Simulation summary

BeHg3Te4 (P-43m) by r²SCAN → E_form -0.2 eV/atom
VMoF6 (R-3) by HSE → E_form -3.0 eV/atom
Pd-Al compound PdAl2 (No. 225) by HSE (remark: without LO-TO splitting) → highest-frequency Γ mode without LO–TO splitting 278 cm-1
silver aluminum boride AgAlB4 (No. 71) by SevenNet-l3i5 (machine-learned potential) → V/N 10 Å^3/atom
CsRbIBr (No. 44) by GGA-PBEsol → V/N 47 Å^3/atom
spinel ZnGa2O4 (Fd-3m), +3% uniaxial strain along [110], other dimensions held by HSE → computed E_gap 4.1 eV
cobalt silicide CoSi (No. 62), -1.2% biaxial strain parallel to (001) by r²SCAN → a-axis length 5.187 Å, b 2.858 Å, unit-cell parameter c 6.038 Å, volumetric mass density 6.457 g/cc, mean nearest-neighbour distance 2.256 Å, shortest Co–X distance (X in the first shell) 2.256 Å [observed: unstrained CoSi (P213): density 6.582 g/cm³ (X-ray)]
Ti-Nb-Zn compound Ti2NbZn (No. 225) by DFT-LDA → E_form -0.1 eV/atom
iron cobalt palladium nitride FeCo2PdN (No. 123), +1.12% [110]/[001] shear strain by r²SCAN (remark: without LO-TO splitting) → highest-frequency Γ mode without LO–TO splitting 661 cm-1
TiP-type ZrAs (P63/mmc), at 2.5 GPa by DFT-LDA → V/N 19 Å^3/atom [observed: ZrAs (P63/mmc) at ambient pressure: volume 20.16 Å³/atom (diffraction)]
rhombohedral LiNbO3 (No. 161), -0.5% biaxial strain parallel to (11-20) by TPSS → computed E_gap 3.8 eV [observed: unstrained LiNbO3 (R3c): band gap 4.0 eV (approximate value)]
tetragonal rutile SnO2 by HSE → computed E_gap 2.9 eV [observed: band gap 3.6 eV (bulk)]